hybrid DFT (HSE06) predicts that r-BN (R3m) (at 4.5 GPa) has a calculated lowest direct bandgap of 6.169 eV. Experimentally, BN (hexagonal (layered), P63/mmc) has a smallest direct gap of 6.42 eV (film, 300 K, photocurrent excitation spectroscopy).
DFT (PBEsol) gives MgNiP (P4/nmm) a cell volume per atom of 13.9 Å3/atom.
MACE-MPA-0 (machine-learned potential) predicts that Ru$_2$ZrN (Cmmm) has a cell volume per atom of 13.7 Å3/atom.
DFT (r2SCAN) gives MgBePH (P3m1) (remark: without LO-TO splitting) a highest optical phonon frequency at Γ of 1531 cm⁻¹.
hybrid DFT (HSE06) gives BaAu$_2$SnSe$_4$ (I222) an electron effective mass of 0.36 m_0.
DFT (r2SCAN) predicts that InScB$_2$N$_4$ (I-42m) has an electron effective mass of 0.61 m_0.
hybrid DFT (HSE06) gives Y$_4$O (Pm-3m) a cell volume per atom of 24.5 Å3/atom.
MACE-MPA-0 (machine-learned potential) gives YNi$_3$Cu$_2$ (P6/mmm) (remark: without LO-TO splitting) a highest optical phonon frequency at Γ of 277 cm⁻¹.
PBE0 predicts that SrCaO4 (C2) (+1.5% biaxial strain in the (001) plane) has a calculated lowest direct bandgap of 6.298 eV.
PET-OMat-S (machine-learned potential) predicts that CaZr$_2$Ir$_2$ (I4/mmm) (remark: without LO-TO splitting) has a highest optical phonon frequency at Γ of 230 cm⁻¹.
GFN1-xTB (tight binding) gives In$_4$AlP$_4$Bi (Imm2) (remark: without LO-TO splitting) a highest optical phonon frequency at Γ of 343 cm⁻¹.
SOGGA predicts that AuAlTe$_2$ (I-42d) (remark: without LO-TO splitting) has a highest optical phonon frequency at Γ of 312 cm⁻¹.
DFT (r2SCAN) predicts that SrCoO6Br (P312) (-1% uniaxial strain along [0001]) has a lowest zone-centre optic mode frequency (negative when imaginary) of 130.6 cm⁻¹, an average high-frequency dielectric constant of 5.123 and a directionally averaged long-wavelength refractive index of 2.263.
PET-OMAD-S (machine-learned potential) predicts that MgCdGe$_2$P$_4$ (I-4) (remark: without LO-TO splitting) has a highest optical phonon frequency at Γ of 376 cm⁻¹.
DD-PBE0 predicts that famatinite InGa$_3$As$_4$ (at 6 GPa) has a calculated lowest direct bandgap of 1.128 eV. Experimentally, In0.25Ga0.75As (alloy, F-43m) has a band gap of 1.18 eV (film, strained on GaAs, optical measurement).
WC predicts that Ti$_2$TaAlC$_2$ (P3m1) has a calculated E$_{gap}$ of 0.00 eV.
hybrid DFT (HSE06) gives Ti$_2$VCN$_2$ (Imm2) a cell volume per atom of 9.2 Å3/atom.
HISS predicts that La2FeAlO6 (I4/m) (+1.5% biaxial strain in the (001) plane) (remark: not the ground state) has a cell volume per atom of 11.6 Å3/atom.
hybrid DFT (HSE06) predicts that Ti$_7$Au (P4/mmm) has a calculated E$_{gap}$ of 0.00 eV.
hybrid DFT (HSE06) gives BaCdPt$_2$Al (I-4m2) (lattice fixed to that of BaCdPt$_2$In) (remark: without LO-TO splitting) a highest optical phonon frequency at Γ of 188 cm⁻¹.
MACE-MPA-0 (machine-learned potential) gives MgHgSn2AsP3 (P1) a Hill-averaged shear modulus G$_H$ of 17.70 GPa, an E$_{Hill}$ of 48.38 GPa, a highest phonon frequency at q = 0 for the cell used in the calculation of 344.7 cm⁻¹, an enthalpy of mixing ΔH$_{mix}$ from the I-4 end members MgHgSn$_2$As$_4$ and MgHgSn$_2$P$_4$ of 2.819 meV per atom, a ν$_H$ of 0.367 and a longitudinal acoustic velocity (polycrystalline average) of 4.112 km/s.
LAK gives Pd3Pt3GeSi2 (P-6) a mean density of states in a window of roughly ±0.2 eV centred on E$_F$ of 0.197 states/eV per atom.
rVV10 predicts that La$_4$AsPCl$_4$ (C2/m) has a cell volume per atom of 29.3 Å3/atom.
DFT (PBEsol) predicts that Hf$_2$MnFeRu$_4$ (I4/mmm) (lattice fixed to that of Ta$_2$MnFeRu$_4$) has a magnetic moment per atom of 0.88 μB per atom.
PET-OMat-S (machine-learned potential) predicts that GaAl$_2$P$_2$As (Imm2) has a ΔE$_f$ of -0.51 eV/atom.
PBEsol+SOC gives Mn$_2$Fe$_2$PdPt (P2/m) (remark: not the ground state) a mean density of states in a window of roughly ±0.2 eV centred on E$_F$ of 0.944 states/eV per atom, a maximum local spin moment of 3.385 μ_B and a magnitude of the largest atomic orbital magnetic moment of 0.055 μ_B.
DFT (PBEsol) gives CoSnCl$_5$F (P1) a magnetic moment per atom of 0.38 μB per atom.
DFT (PBEsol) predicts that Hf$_4$MoPd (P4/mmm) (lattice fixed to that of Ti$_4$MoPd) has a mean density of states in a window of roughly ±0.2 eV centred on E$_F$ of 0.883 states/eV per atom, a Drude plasma energy ħω_p averaged over directions of 5.549 eV, an intraband plasma frequency ω$_p$ (E ∥ ab) of 5.900 eV, a c-axis Drude plasma frequency of 4.770 eV, a direction-averaged ρλ of 7.790 10⁻¹⁶ Ω m² and a bulk resistivity × MFP, basal plane of 6.734 10⁻¹⁶ Ω m².
MACE-MPA-0 (machine-learned potential) predicts that MoAu$_5$ (Cmmm) (remark: not the ground state) has a lowest zone-centre optic mode frequency (negative when imaginary) of 62.61 cm⁻¹.
vdW-DF-cx gives MgRh$_2$ (Fd-3m) a mean density of states in a window of roughly ±0.2 eV centred on E$_F$ of 1.063 states/eV per atom.
DFT (r2SCAN) predicts that MnCrAl (P4/nmm) has a mean density of states in a window of roughly ±0.2 eV centred on E$_F$ of 0.784 states/eV per atom, a Hill-averaged shear modulus G$_H$ of 135.8 GPa, an E$_{Hill}$ of 335.2 GPa, an elastic constant C$_{11}$ of 382.7 GPa, an elastic constant C$_{12}$ of 116.2 GPa and an elastic constant C$_{13}$ of 144.2 GPa.
GFN1-xTB (tight binding) gives SiSn (Pmna) a cell volume per atom of 26.5 Å3/atom.